Simulation summary

| crystal | symmetry | system | measured | theory | remark | result |
|---|---|---|---|---|---|---|
| Fe1 Ir3 | I4/mmm | - | - | GGA-PBEsol | - | wavenumber of the lowest-lying optical phonon at the Brillouin zone centre (negative if imaginary) 135.2 cm⁻¹ |
| Al2 La1 Sb1 | P4/mmm | with the lattice vectors of LaSn$_2$Sb | - | HSE | - | near-Fermi-level density of states (DOS, window half-width ≈ 0.2 eV) 0.492 states/eV per atom; Fermi velocity averaged over the Fermi surface 7.033 10⁵ m/s |
| Al2 As5 Ga1 In2 | I-4m2 | - | - | r2SCAN+D3(BJ)-ATM | doubtful: it includes the strain energy of another functional's geometry | ΔH$_f$ -0.5 eV per atom |
| MnPbF6 | P-1 | on the lattice of MnSnF6 | - | GW (G0W0@r2SCAN) | - | calculated electronic band gap 5.5 eV |
| gallium oxide | R-3 | P = 6 GPa | Ga2O3 (monoclinic beta, C2/m) at ambient pressure: highest zone-centre phonon = 766.7 cm⁻¹ (single crystal, 300 K, Raman scattering) | GGA-PBEsol | without LO-TO splitting | highest-frequency Γ mode without LO–TO splitting 696 cm⁻¹ |
| Fe2 Ni1 Pt5 | I4/mmm | - | - | GGA-PBEsol | - | Ni$_3$Fe–Pt$_3$Fe mixing energy (Pm-3m endmembers as reference) -11.15 meV atom⁻¹; ν$_H$ 0.317; longitudinal wave velocity of the polycrystalline aggregate 4.737 km/s; v$_t$ (polycrystal) 2.453 km/s; elastic-constant Debye temperature T$_D$ 340.6 K |
| L12 CrPd$_3$ | - | uniaxial [001] strain of -0.5% | - | PET-OMat-S (machine-learned potential) | - | frequency of the highest optical mode at Γ in the computed cell 245.8 cm⁻¹; strain energy E$_s$ 0.148 meV atom⁻¹; axial stress under uniaxial loading (tensile positive) -0.601 GPa |
| Cd1 Pb4 S1 Te4 | R3m | - | - | r2SCAN+rVV10 | - | hole conductivity effective mass (directional harmonic mean) 0.227 m₀ |
| gallium nitride | R3m | - | GaN (P63mc): electronic permittivity = 5.35; GaN (hexagonal, P63mc): refractive index = 2.33 (at 1240 nm, at 1 eV) | r2SCAN+D4 | - | direction-averaged optical dielectric constant 5.478; zero-frequency electronic refractive index (directional average) 2.341; optical anisotropy Δn (n$_e$ − n$_o$) 0.015 |
| PdAg | P-6m2 | - | - | HSE | - | near-Fermi-level density of states (DOS, window half-width ≈ 0.2 eV) 0.311 states/eV per atom; Fermi velocity averaged over the Fermi surface 10.97 10⁵ m/s |
| CrB-type ScSi | Cmcm | -3% uniaxial strain along [010], other dimensions held | - | r²SCAN | - | near-Fermi-level density of states (DOS, window half-width ≈ 0.2 eV) 0.477 states/eV per atom; Fermi velocity averaged over the Fermi surface 4.664 10⁵ m/s; strain energy E$_s$ 13.70 meV atom⁻¹; axial stress under uniaxial loading (tensile positive) -8.427 GPa |
| As2 In2 K1 O1 Rb1 | Cm | - | - | HSE | - | minimum first-shell distance around K 2.945 Å; maximum first-shell bond length around potassium 2.945 Å |